First-principles data

With r²SCAN+rVV10, we obtain for Cu(IO3)(OH) (Pnma) an ω_max of 3419 1/cm, a maximum longitudinal phonon frequency at the Gamma point of 3419 1/cm, a mean phonon frequency of 537 1/cm, a first-moment Debye temperature of 1030 K, a width of the largest phonon bandgap of 2314 1/cm and a ZPE of 99.9 meV per atom.

With r²SCAN, we obtain for Na3RuH7 (P42/mnm, No. 136) an ω_max of 2084 1/cm, a mean phonon frequency of 737 1/cm, a first-moment Debye temperature of 1414 K, a width of the largest phonon bandgap of 365 1/cm, a ZPE of 137.1 meV per atom and a heat capacity per unit mass at constant volume and 298 K of 0.825 J g⁻¹ K⁻¹.

Calculations on GeSiS3 (P21/c, No. 14) with r²SCAN+rVV10 yield an ω_max of 626 1/cm, a maximum longitudinal phonon frequency at the Gamma point of 625 1/cm, a mean phonon frequency of 254 1/cm, a first-moment Debye temperature of 487 K, a width of the largest phonon bandgap of 54 1/cm and a ZPE of 47.2 meV per atom.

With r²SCAN, we obtain for LaYO2(O2) (Cm, No. 8) an ω_max of 856 1/cm, a maximum longitudinal phonon frequency at the Gamma point of 856 1/cm, a mean phonon frequency of 312 1/cm, a first-moment Debye temperature of 599 K, a width of the largest phonon bandgap of 292 1/cm and a ZPE of 58.0 meV per atom.

With r²SCAN, we obtain for yttrium nickel borocarbide (I4/mmm, No. 139) an ω_max of 1277 1/cm, a mean phonon frequency of 383 1/cm, a first-moment Debye temperature of 735 K, a width of the largest phonon bandgap of 425 1/cm, a ZPE of 71.2 meV per atom and a heat capacity per unit mass at constant volume and 298 K of 0.470 J g⁻¹ K⁻¹. In the lab, it shows a Debye temperature of 490 K (calorimetric, specific heat).

Calculations on NiSb2 (Pnnm) with r²SCAN yield an ω_max of 239 1/cm, a mean phonon frequency of 150 1/cm, a first-moment Debye temperature of 288 K, a width of the largest phonon bandgap of 33 1/cm, a ZPE of 27.9 meV per atom and a heat capacity per unit mass at constant volume and 298 K of 0.236 J g⁻¹ K⁻¹.

Calculations on Ba2MgSe3 (Pnma) with r²SCAN+rVV10 yield an ω_max of 313 1/cm, a maximum longitudinal phonon frequency at the Gamma point of 313 1/cm, a mean phonon frequency of 131 1/cm, a first-moment Debye temperature of 252 K, a width of the largest phonon bandgap of 81 1/cm and a ZPE of 24.4 meV per atom.

With r²SCAN+rVV10, we obtain for InSnTe (R-3m, No. 166) (remark: Its ground state's k-mesh showed a far wider gap than its calculated bands have, so these runs had an insulator's smearing and k-points, and their numbers may be far off; may be too low, without LO-TO splitting) an ω_max of 203 1/cm.

With r²SCAN, we obtain for La3CuO2S3 (Pnma, No. 62) an ω_max of 498 1/cm, a maximum longitudinal phonon frequency at the Gamma point of 498 1/cm, a mean phonon frequency of 209 1/cm, a first-moment Debye temperature of 401 K, a width of the largest phonon bandgap of 0 1/cm and a ZPE of 38.8 meV per atom.

With r²SCAN+U+rVV10, we obtain for V(BF4)2 (C2/m, No. 12) an ω_max of 1335 1/cm, a maximum longitudinal phonon frequency at the Gamma point of 1333 1/cm, a mean phonon frequency of 457 1/cm, a first-moment Debye temperature of 876 K, a width of the largest phonon bandgap of 171 1/cm and a ZPE of 84.9 meV per atom.

With r²SCAN+rVV10, we obtain for ZnSnSbAs (I212121, No. 24) (remark: may be too low, without LO-TO splitting) an ω_max of 227 1/cm.

With r²SCAN, we obtain for La2(HPO3)3·2H2O (P-1) an ω_max of 3781 1/cm, a maximum longitudinal phonon frequency at the Gamma point of 3781 1/cm, a mean phonon frequency of 778 1/cm, a first-moment Debye temperature of 1492 K, a width of the largest phonon bandgap of 787 1/cm and a ZPE of 144.6 meV per atom.

With r²SCAN+U, we obtain for Fe2Pt2O7 (Fd-3m, No. 227) an ω_max of 790 1/cm, a mean phonon frequency of 389 1/cm, a first-moment Debye temperature of 747 K, a width of the largest phonon bandgap of 86 1/cm, a ZPE of 72.4 meV per atom and a heat capacity per unit mass at constant volume and 298 K of 0.328 J g⁻¹ K⁻¹.

Calculations on LiNbO3-type lithium osmate (R3c, No. 161) with r²SCAN yield an ω_max of 778 1/cm, a mean phonon frequency of 387 1/cm, a first-moment Debye temperature of 742 K, a width of the largest phonon bandgap of 75 1/cm, a ZPE of 72.0 meV per atom and a heat capacity per unit mass at constant volume and 298 K of 0.376 J g⁻¹ K⁻¹.

With r²SCAN, we obtain for CuGa5S8 (P-42m, No. 111) an ω_max of 405 1/cm, a maximum longitudinal phonon frequency at the Gamma point of 398 1/cm, a mean phonon frequency of 226 1/cm, a first-moment Debye temperature of 434 K, a width of the largest phonon bandgap of 11 1/cm and a ZPE of 42.1 meV per atom.

With r²SCAN, we obtain for lanthanum zinc titanate (P21/c, No. 14) an ω_max of 700 1/cm, a mean phonon frequency of 304 1/cm, a first-moment Debye temperature of 582 K, a width of the largest phonon bandgap of 54 1/cm, a ZPE of 56.5 meV per atom and a heat capacity per unit mass at constant volume and 298 K of 0.418 J g⁻¹ K⁻¹.